## BaSrMo2O8 (space group Pm), +1.6% biaxial strain in the (100) plane
N12 results
average volume per atom: 16.5 A^3/atom

## ScZrV2P2 (space group I4mm)
PBEsol results
average volume per atom: 14.9 A^3/atom

## Pb2Fe2OS2F2 (space group I4/mmm), at 2 GPa
HSE06 results
average volume per atom: 16.4 A^3/atom

## Rb2PtF4Cl2 (space group I4/mmm)
PBEsol results
average volume per atom: 20.6 A^3/atom

## tin dioxide (space group I-4)
MACE-MPA-0+D3(BJ) (machine-learned potential) results
average volume per atom: 23.5 A^3/atom
experimental value: SnO2 (P42/mnm): volume 11.92 Å³/atom (diffraction)

## Co3Ag3O4 (space group R-3m)
PET-OMat-S (machine-learned potential) results
remark: not the ground state
average volume per atom: 16.1 A^3/atom

## CsInS2 (space group R-3m)
PET-MAD-S 1.6 (machine-learned potential) results
average volume per atom: 27.0 A^3/atom

## Ga4CN2O (space group I-42m)
BLYP results
average volume per atom: 12.7 A^3/atom

## YZrN2 (space group P4/mmm)
vdW-DF-cx results
average volume per atom: 13.0 A^3/atom

## Hg3ZnTe4 (space group Amm2)
PBEsol results
average volume per atom: 32.8 A^3/atom

## SrRu2GeAs (space group I4mm)
vdW-DF3-opt1 results
average volume per atom: 18.9 A^3/atom

## BaGe2O5 (space group C2/c)
r2SCAN results
average volume per atom: 13.0 A^3/atom

## Mg2Cd2Te3S (space group Cm)
r2SCAN results
average volume per atom: 31.4 A^3/atom

## PtAu4 (space group I4/m), -1.5% biaxial strain in the (100) plane
r2SCAN results
average volume per atom: 16.9 A^3/atom

## Be4S3O (space group Amm2)
PBEsol results
average volume per atom: 12.7 A^3/atom

## Mg6Cu2AuBi3 (space group Immm)
HISS results
average volume per atom: 22.4 A^3/atom

## LiSe8 (space group C2)
PBEsol results
average volume per atom: 25.8 A^3/atom

## CdMg2Te3 (space group Cc)
r2SCAN results
average volume per atom: 34.3 A^3/atom

## HfNiP (space group P-6m2)
LDA results
average volume per atom: 13.6 A^3/atom

## Ga3Al2N3P2 (space group R3m)
HSE06 results
average volume per atom: 14.4 A^3/atom

## K2Li4AsSb (space group Pmm2)
r2SCAN results
average volume per atom: 25.3 A^3/atom

## HgGeF6 (space group R-3)
MACE-MPA-0+D3(BJ) (machine-learned potential) results
average volume per atom: 13.8 A^3/atom

## Mg4TeSe3 (space group Pm-3m), +1% biaxial strain in the (111) plane
r2SCAN results
average volume per atom: 22.4 A^3/atom

## RbKBaSrI6 (space group R3)
WC results
average volume per atom: 50.1 A^3/atom

## Nb10MnRe (space group I4/mmm)
LDA results
average volume per atom: 16.3 A^3/atom

## V3Se (space group Pm-3n)
MS-PBEl results
average volume per atom: 13.0 A^3/atom

## CaAgCdSi2 (space group I-4m2)
PBEsol results
average volume per atom: 19.5 A^3/atom

## Ta3Zr5 (space group P4/mmm)
PBEsol results
average volume per atom: 20.2 A^3/atom

## In5P2Sb3 (space group I-4m2)
PBEsol results
average volume per atom: 30.7 A^3/atom

## Ga2BAlN3As (space group Pm)
SevenNet-l3i5 (machine-learned potential) results
average volume per atom: 12.1 A^3/atom

## W3Te4 (space group P63/m), -3% uniaxial strain along [1-100]
PBEsol results
average volume per atom: 23.0 A^3/atom

## Rb2SrMgSb2 (space group P-4m2)
PET-OMAD-S (machine-learned potential) results
average volume per atom: 38.4 A^3/atom